[DFT (r2SCAN)] CuSb2 (space group Pa-3): volume = 22 A^3/atom
[r2SCAN+D4] H2AsIO4 (space group P2/c): electric field gradient Vzz at the I site = 216.69 10²¹ V/m², asymmetry parameter of the electric field gradient at the iodine site = 0.01, highest ¹²⁷I nuclear quadrupole resonance (NQR) frequency = 1081.4 MHz
[r2SCAN+rVV10] Li24P8O31 (space group Cm, no. 8): theoretical VBM–CBM gap = 5.3 eV
[DFT (r2SCAN)] Hf3Sc2Si3 (space group P6_3/mcm, no. 193): net spin moment = 0.0 Bohr magnetons per atom
[DFT (r2SCAN)] KZnSO4Cl (space group P4/n, no. 85): formation energy = -1.8 eV/atom
[DFT (r2SCAN)] Tc2Th3Ge3 (space group Cmcm, no. 63): crystallographic density Dx = 10.52 g/cm³, signed distance to the hull of all other phases (positive above) = 144 meV atom⁻¹, cohesive energy = 5.83 eV/atom, DOS(EF) = 0.80 per eV per atom
[r2SCAN+rVV10] In2HSe3I (space group Cm): crystallographic density Dx = 5.28 g/cm³, signed distance to the hull of all other phases (positive above) = 75 meV atom⁻¹, cohesive energy = 2.91 eV/atom
[phonons alone in PBEsol, at 300 K] tetragonal LaC2: electron mean free path λ (300 K) = 8.9 nm
[DFT (r2SCAN)] NaLuHg2O4 (space group P2/m): crystallographic density Dx = 8.79 g/cm³, signed distance to the hull of all other phases (positive above) = -19 meV atom⁻¹, cohesive energy = 3.97 eV/atom
[DFT (PBEsol)] MoAs2 (space group C2/m, no. 12): room-temperature resistivity = 52 μΩ·cm [measured: resistivity = 190 μΩ cm (monoclinic, single crystal, 300 K, four-point ac resistivity)]
[hybrid DFT (HSE06)] CH5B5 (space group P-1, no. 2): theoretical VBM–CBM gap = 6.9 eV
[hybrid DFT (HSE06)] Tm2S3 (space group P21/m) (remark: 4f levels left out): theoretical smallest direct gap = 1.98 eV